According to r²SCAN+rVV10, triclinic AlBi2Se2BrCl4 [P-1, no. 2] has a cell volume per atom of 27.7 Å^3/atom. In the lab, it shows a volume of 28.38 Å³/atom (293 K, diffraction).

According to HSE06, CaZnPF [P4/nmm] has a cell volume per atom of 16.6 Å^3/atom.

At the r²SCAN+rVV10 level, YGaSi [P-6m2] shows a cell volume per atom of 19.4 Å^3/atom.

According to r2SCAN, tetragonal Fe2Mn2N [P4/mmm, no. 123] has a cell volume per atom of 11.5 Å^3/atom.

According to HSE06, hexagonal ZnSe has a cell volume per atom of 23.2 Å^3/atom. Measurements on it find a volume of 22.39 Å³/atom (diffraction).

At the r²SCAN+rVV10 level, Si2N2IBr [Pc] shows a cell volume per atom of 20.1 Å^3/atom.

At the r2SCAN level, CsAc2CuSe3S [Cmcm] shows a cell volume per atom of 32.0 Å^3/atom.

At the r2SCAN level, Ti3ON2 [Immm] shows a cell volume per atom of 9.6 Å^3/atom.

According to r2SCAN, cubic Y2SiI [Fd-3m, no. 227] has a cell volume per atom of 28.5 Å^3/atom.

At the r2SCAN level, monoclinic Nb4Na2O11 [Cm, no. 8] shows a cell volume per atom of 13.1 Å^3/atom. In the lab, Nb4Na2O11 (C2/c) shows a volume of 12.01 Å³/atom (diffraction).

According to r²SCAN+rVV10, Lu2PbC [P63/mmc] has a cell volume per atom of 20.7 Å^3/atom.

At the r²SCAN+rVV10 level, orthorhombic PdSrAs2 [Cmcm, no. 63] shows a cell volume per atom of 23.9 Å^3/atom.

At the r²SCAN+rVV10 level, tetragonal Bi2TlLi [P4/mmm, no. 123] shows a cell volume per atom of 28.0 Å^3/atom.

According to r2SCAN, tetragonal Zn2AuRh [P4/mmm, no. 123] has a cell volume per atom of 14.4 Å^3/atom.

According to r2SCAN, tetragonal SnGa5Sc2 [P4/mmm, no. 123] has a cell volume per atom of 18.2 Å^3/atom.

At the r²SCAN+rVV10 level, cubic TlRhCs2H6 [Fm-3m, no. 225] shows a cell volume per atom of 16.3 Å^3/atom.

At the r2SCAN level, tetragonal TaCuAg2Se4 [P-42m, no. 111] shows a cell volume per atom of 27.4 Å^3/atom.

At the r2SCAN level, Cr5B3 [I4/mcm] shows a cell volume per atom of 9.0 Å^3/atom. In experiments on Cr5B3 (I4/mcm), the volume is 9.91 Å³/atom (diffraction).

According to r2SCAN, hexagonal Bi2Tl [P6/mmm, no. 191] has a cell volume per atom of 32.0 Å^3/atom.

At the HSE06 level, cubic BaLiF3 [Pm-3m, no. 221] shows a cell volume per atom of 12.8 Å^3/atom.

At the r²SCAN+rVV10 level, TlLuW2O8 [P-3m1] shows a cell volume per atom of 18.6 Å^3/atom.

At the PBE level, orthorhombic AlY2Si2 [Immm, no. 71] shows a cell volume per atom of 20.4 Å^3/atom. In the lab, AlY2Si2 (Immm) shows a volume of 20.17 Å³/atom (diffraction).

At the r2SCAN level, Heusler InMnCu2 shows a cell volume per atom of 14.7 Å^3/atom. Experiment gives it a volume of 15.02 Å³/atom (diffraction).

At the r2SCAN level, Ba3ZnO4 [R3m] shows a cell volume per atom of 20.1 Å^3/atom.

According to r2SCAN, orthorhombic MoRb3N3 [Cmcm, no. 63] has a cell volume per atom of 26.0 Å^3/atom.

According to rev-vdW-DF2, orthorhombic InCa2SbTe4 [Cmmm, no. 65] has a cell volume per atom of 32.2 Å^3/atom.

According to PBEsol, monoclinic SeO2 [Cc, no. 9] has a cell volume per atom of 15.1 Å^3/atom. When SeO2 (P42/mbc) is measured, the volume is 14.58 Å³/atom (139 K, diffraction).

According to r2SCAN, hexagonal Ga3Ni3Sc3H2 [P-62m, no. 189] has a cell volume per atom of 12.9 Å^3/atom.

At the r2SCAN level, ZrCuGeAs [P4/nmm] shows a cell volume per atom of 16.6 Å^3/atom.

According to r²SCAN+rVV10, orthorhombic Cs3SbO4 [Pnma, no. 62] has a cell volume per atom of 24.8 Å^3/atom.

According to PBE, trigonal AlGaTeO6 [P312, no. 149] has a cell volume per atom of 10.4 Å^3/atom.

At the r2SCAN level, rhombohedral CdPd2Ba [R-3m, no. 166] (no spin) shows a cell volume per atom of 22.3 Å^3/atom.